{"formula": "WSi₂ (tungsten disilicide)", "sg": "C2/m", "case": "(010) face", "xc": "GGA-PBEsol", "surface energy [J/m²]": 2.32}
{"formula": "CsPt₈Si₈", "sg": "P-1", "xc": "r²SCAN", "volume [Å³ per atom]": 19.2}
{"formula": "CdS2", "sg": "Pnnm", "xc": "r²SCAN+rVV10", "formation energy [eV per atom]": -0.47}
{"formula": "PbBiO₂Cl", "sg": "Cmcm", "xc": "HSE", "calculated least direct gap [eV]": 3.09, "calculated band gap with spin-orbit coupling [eV]": 2.90, "experimental value": "optical gap = 2.45 eV (at an unstated temperature, by diffuse reflectance, on a powder)"}
{"formula": "FeCoAlGe", "sg": "F-43m", "xc": "r²SCAN", "bulk modulus [GPa]": 171}
{"formula": "Ac₄O₅S", "sg": "P-3m1", "xc": "DD-RSH-CAM with spin-orbit coupling", "calculated excess of the least direct gap over the band gap by DD-RSH-CAM [eV]": 0.00}
{"formula": "CoMnMoN3", "sg": "Cm", "xc": "r²SCAN", "density [g/cm³]": 7.47, "energy above competing phases [meV/atom]": 36, "cohesive energy [eV/atom]": 5.06, "states at Fermi level [per eV per atom]": 0.11}
{"formula": "NaSr₂(O₂)₃", "sg": "P4₂/mnm", "xc": "r²SCAN", "remark": "the magnetic order is undecided", "largest atomic moment [μB]": 0.26, "magnetisation [T]": 0.09, "size of the spin polarisation at Fermi level [%]": 99, "lead of parallel spins over the best other order [meV per magnetic atom]": 0.0}